{"compound": "ZrTaAlC", "space_group": "P-6m2", "method": "optB88-vdW", "density of states within about 0.4 eV of the Fermi level [states/eV per atom]": 0.357}
{"compound": "SnGe3", "space_group": "P63mc", "system": "neutral Ge vacancy (next to 3 Ge and 1 Sn), 32-atom cell", "method": "WC", "density of states within about 0.4 eV of the Fermi level [states/eV per atom]": 0.236}
{"compound": "intermetallic Lu2FeAl3", "space_group": "#166", "system": "neutral missing lutetium atom (VLu), 24-atom cell", "method": "DFT (PBE)", "density of states within about 0.4 eV of the Fermi level [states/eV per atom]": 0.775, "spin polarisation near the Fermi level [%]": -17.68, "largest spin moment on one atom [μB]": 2.080}
{"compound": "C16 Zr2Ni", "space_group": "I4/mcm", "method": "DFT (PBE)", "density of states within about 0.4 eV of the Fermi level [states/eV per atom]": 1.177}
{"compound": "intermetallic NbMoAl10", "space_group": "#148", "system": "neutral molybdenum on the niobium site (MoNb), 48-atom cell", "method": "DFT (PBE)", "density of states within about 0.4 eV of the Fermi level [states/eV per atom]": 0.228}
{"compound": "Pt2STe2Se", "space_group": "#156", "system": "iodine substitutional on sulfur (IS), 1 in 4", "method": "DFT-LDA", "density of states within about 0.4 eV of the Fermi level [states/eV per atom]": 0.357}
{"compound": "intermetallic TiTaW2", "space_group": "#164", "system": "hafnium substitutional on titanium (HfTi) (next to 6 Ta and 8 W), 16.7% Hf", "method": "RPBE", "density of states within about 0.4 eV of the Fermi level [states/eV per atom]": 0.999}
{"compound": "half-Heusler MnPtSn", "space_group": "#216", "method": "PW91", "density of states within about 0.4 eV of the Fermi level [states/eV per atom]": 0.557, "spin polarisation near the Fermi level [%]": -15.25, "largest spin moment on one atom [μB]": 4.108, "measured": "ordered moment 3.52 μB (cubic half-Heusler, for Mn, 2 K, powder neutron diffraction)"}
{"compound": "delta-tungsten mononitride", "space_group": "#187", "system": "niobium substitutional on tungsten (NbW), 1 in 18", "method": "DFT (PBE)", "density of states within about 0.4 eV of the Fermi level [states/eV per atom]": 0.492}
{"compound": "D011 nickel trialuminide", "method": "MS2", "density of states within about 0.4 eV of the Fermi level [states/eV per atom]": 0.277}
{"compound": "TaW2C3", "space_group": "P-6m2", "system": "neutral Ta-on-W antisite, 24-atom cell", "method": "DFT (PBEsol)", "density of states within about 0.4 eV of the Fermi level [states/eV per atom]": 0.425}
{"compound": "TiMoN2 (titanium molybdenum nitride)", "space_group": "#194", "system": "vanadium substitutional on molybdenum, 1 in 8", "method": "r2SCAN+SOC", "density of states within about 0.4 eV of the Fermi level [states/eV per atom]": 0.563}
{"compound": "TiPt3SSe7", "space_group": "#6", "system": "neutral missing selenium atom (VSe) (site 6 of 7), 24-atom cell", "method": "rev-vdW-DF2", "density of states within about 0.4 eV of the Fermi level [states/eV per atom]": 0.316}
{"compound": "HfPt2SeS4Te", "space_group": "#8", "method": "optB88-vdW", "remark": "doubtful", "density of states within about 0.4 eV of the Fermi level [states/eV per atom]": 0.191}
{"compound": "Zr2CS MAX phase", "space_group": "P63/mmc", "system": "neutral H interstitial, 32-atom cell", "method": "AM05", "density of states within about 0.4 eV of the Fermi level [states/eV per atom]": 0.248}
{"compound": "PtPdTe2S2", "space_group": "#6", "system": "chlorine substitutional on tellurium (ClTe) (3-fold site), 1 in 8", "method": "PBE+D3(BJ)", "density of states within about 0.4 eV of the Fermi level [states/eV per atom]": 0.350}
{"compound": "Ti2TaNbSi2Ge2", "space_group": "Pmm2", "method": "DFT (PBE)", "density of states within about 0.4 eV of the Fermi level [states/eV per atom]": 0.505, "energy of mixing from TiNbSiGe and TiTaSiGe in the Pmmn structure [meV/atom]": -0.422}
{"compound": "Si3C", "space_group": "#115", "system": "neutral missing silicon atom (VSi) (next to 4 Si), 32-atom cell", "method": "DFT (PBEsol)", "density of states within about 0.4 eV of the Fermi level [states/eV per atom]": 0.099}
{"compound": "LuSc7Te (lutetium scandium telluride)", "space_group": "#174", "method": "WC", "density of states within about 0.4 eV of the Fermi level [states/eV per atom]": 1.200}
{"compound": "Cu3Al4", "space_group": "C2/m", "system": "neutral B interstitial, 35-atom cell", "method": "r2SCAN meta-GGA", "density of states within about 0.4 eV of the Fermi level [states/eV per atom]": 0.302}
{"compound": "diamond-cubic Ge", "space_group": "Fd-3m", "method": "DFT-LDA", "density of states within about 0.4 eV of the Fermi level [states/eV per atom]": 0.039, "highest zone-centre vibration of the computed cell [cm⁻¹]": 294.1}
{"compound": "ThTc2Si2", "space_group": "I4/mmm", "system": "Y substituting for Th, under +1.6% of biaxial strain in the (001) plane (on the ordered crystal's own axes), 1 in 5", "method": "DFT (PBEsol)", "density of states within about 0.4 eV of the Fermi level [states/eV per atom]": 0.859}
{"compound": "MgCu3S2Se2", "space_group": "#156", "system": "silver substitutional on magnesium (AgMg), 1 in 4", "method": "DFT (PBEsol)", "density of states within about 0.4 eV of the Fermi level [states/eV per atom]": 0.625}
{"compound": "intermetallic LuAu2In", "space_group": "#225", "system": "cadmium substitutional on indium (CdIn), 1 in 8", "method": "DFT (PBE)", "density of states within about 0.4 eV of the Fermi level [states/eV per atom]": 0.389}